DFT results

| Formula | Space group | System | Functional | Average volume per atom [Å3/atom] | observed |
|---|---|---|---|---|---|
| monoclinic ordered PbSe<sub>0.5</sub>Te<sub>0.5</sub> | C2/m, no. 12 | P2/m order with 50% unlike pairs | DFT-PBEsol | 31 | - |
| In3P2As | Imm2 | - | r²SCAN+D3(BJ)-ATM | 26 | - |
| In3Ga2AlN6 | P3m1 | - | GFN1-xTB (tight binding) | 15 | - |
| tetragonal Zr<sub>2</sub>SrPbO<sub>6</sub> | P4/mmm, no. 123 | at 9 GPa | DFT-PBE | 14 | - |
| cubic TlMg<sub>2</sub>Li | Fm-3m, no. 225 | - | WC | 21 | volume = 19.97 Å³/atom (diffraction) |
| hexagonal RuTiP | P-62m, no. 189 | at 2 GPa | DFT-PBEsol | 13 | - |
| tetragonal ZnMgRb<sub>2</sub>F<sub>6</sub> | P4/mmm, no. 123 | -0.75% biaxial strain in the (001) plane | PET-OMAD-S (machine-learned potential) | 14 | - |
| monoclinic Ti<sub>2</sub>FeS<sub>4</sub> | C2/m, no. 12 | - | DFT (LDA) | 14 | - |
| η-Sn<sub>4</sub>Au | Ccce, no. 68 | - | PBE+D3(BJ) | 25 | Sn4Au (Aea2): volume = 24.84 Å³/atom (diffraction) |
| monoclinic Al<sub>2</sub>In<sub>2</sub>N<sub>3</sub>As | Pm, no. 6 | - | DFT-r2SCAN | 15 | - |
| KNi2Se2 | I4/mmm | +1% biaxial strain in the (001) plane | DFT-PBEsol | 19 | unstrained KNi2Se2 (I4/mmm): volume = 20.49 Å³/atom (diffraction) |
| Pb2Sn8Se5Te5 | Cm | -1.6% biaxial strain in the (001) plane | DFT-r2SCAN | 31 | - |
| hexagonal beryllium (Be) | P6<sub>3</sub>/mmc, no. 194 | - | DFT-PBEsol | 8 | volume = 8.11 Å³/atom (diffraction) |
| cubic STO | Pm-3m, no. 221 | at 2 GPa | WC | 12 | SrTiO3 (Pm-3m) at ambient pressure: volume = 11.85 Å³/atom (diffraction) |
| cubic InTa<sub>4</sub>Te<sub>4</sub>Se<sub>4</sub> | F-43m, no. 216 | - | DFT-PBEsol | 26 | - |
| WNi2Al | Fm-3m | at 4 GPa | DFT-PBEsol | 12 | - |
| monoclinic ordered Mg<sub>0.125</sub>Zn<sub>0.875</sub>O | Cm, no. 8 | +3% uniaxial strain along [100] | PBE+D3(BJ) | 12 | - |
| Pb3Ti2SnO9 | P4/mmm | at 3 GPa | CHGNet 0.3.0 (machine-learned potential) | 13 | - |
| copper (Cu) | - | - | optB88-vdW | 12 | volume = 11.81 Å³/atom (diffraction) |
| Pt3PdSi4 | Pm | +1.5% biaxial strain in the (010) plane | PET-OMAD-S (machine-learned potential) | 15 | - |
| monoclinic Pt<sub>7</sub>ZrSi<sub>8</sub> | Pm, no. 6 | - | DFT-r2SCAN | 16 | - |
| trigonal Cd<sub>6</sub>S<sub>3</sub>Se<sub>2</sub>Te | P31m, no. 157 | - | Stillinger-Weber (force field) | 27 | - |
| hexagonal ordered Si<sub>0.5</sub>Ge<sub>0.5</sub> | P-6m2, no. 187 | at 1.5 GPa | SevenNet-0 (machine-learned potential) | 22 | - |
| cubic FeZrSr<sub>2</sub>O<sub>6</sub> | Fm-3m, no. 225 | -0.8% uniaxial strain along [110] | DFT-PBE | 12 | - |